## CSi7 (No. 6)
r2SCAN results
volume: 17.3 Å³/atom

## ordered Ta1.5Nb2.5Pt (No. 38)
r2SCAN results
volume: 17.4 Å³/atom

## AgGaMg2S4 (No. 121)
HSE06 results
volume: 22.2 Å³/atom

## AgAs4Ba2Li3Sr2 (No. 44)
r2SCAN results
volume: 25.8 Å³/atom

## CdMgSSe (No. 156), (0001) in-plane biaxial strain of -0.5%
PBEsol+D3 results
volume: 24.6 Å³/atom

## Au2Pd3Ti (No. 65)
HSE06 results
volume: 15.7 Å³/atom

## AsBiGaIn (No. 156)
AM05 results
volume: 30.5 Å³/atom

## Al4GeNi (No. 123)
TM results
volume: 16.4 Å³/atom

## WMoGeSi3 (Amm2)
PET-MAD-S 1.6 (machine-learned potential) results
volume: 13.7 Å³/atom

## Ca2Cu4SSe3 (No. 8)
r2SCAN results
volume: 18.9 Å³/atom

## CaMnP2Rh (No. 119), -0.5% uniaxial deformation along [100]
MACE-MPA-0 (machine-learned potential) results
volume: 15.6 Å³/atom

## AgCuF6 (No. 149)
LDA results
volume: 11.5 Å³/atom

## AsRbTe2 (No. 160)
r2SCAN results
volume: 34.1 Å³/atom

## CdISb (No. 11)
HSE06+D3(BJ) results
volume: 36.5 Å³/atom

## PtNiIrAl3 (P4mm)
PET-OMat-S (machine-learned potential) results
volume: 13.5 Å³/atom

## AlCuIr2 (No. 99)
TM results
volume: 13.1 Å³/atom

## LaNa2SbTe4 (No. 10)
PBEsol results
volume: 32.3 Å³/atom

## AsBGaN (No. 187), (0001) in-plane biaxial strain of -1%
r2SCAN+D3(BJ) results
volume: 15.8 Å³/atom

## 2H-Ge
GFN1-xTB (tight binding) results
volume: 24.3 Å³/atom
experimental value: Ge (Fd-3m): volume = 22.63 Å³/atom (diffraction)

## C2NbSiTi2 (No. 187)
HSE06 results
volume: 12.1 Å³/atom

## PPdSc (No. 216)
SevenNet-l3i5+D3(BJ) (machine-learned potential) results
volume: 18.3 Å³/atom

## MoP2 (No. 12)
SG4 results
volume: 14.2 Å³/atom

## Cd2Mg4Se5Te (No. 1)
PBEsol results
volume: 27.8 Å³/atom

## AlTa2Zn (No. 38), (001) in-plane biaxial strain of +1%
r2SCAN+SOC results
volume: 16.4 Å³/atom

## AsBe4CsP2 (No. 123)
PET-MAD-S 1.6 (machine-learned potential) results
volume: 17.7 Å³/atom

## Fe3GaSb2 (P6/mmm)
PBEsol results
volume: 16.1 Å³/atom

## AlIn3P2Sb2 (No. 8)
PET-OMAD-S (machine-learned potential) results
volume: 28.2 Å³/atom

## Mo2V3 (No. 69)
PBEsol results
volume: 13.8 Å³/atom

## ScMoN3 (Ama2), +1.5% biaxial strain in the (100) plane
HSE06 results
volume: 13.2 Å³/atom

## 2H-TaS2 (P63/mmc), +1.5% uniaxial strain along [1-100]
rVV10 results
volume: 20.0 Å³/atom
experimental value: unstrained TaS2 (P63/mmc): volume = 19.18 Å³/atom (diffraction)

## ordered Hg0.75Zn0.25Se (No. 160), (11-20) in-plane biaxial strain of +2%
PBEsol results
volume: 27.7 Å³/atom

## Na2SeSnTe3Zn (No. 8)
HSE06 results
volume: 34.3 Å³/atom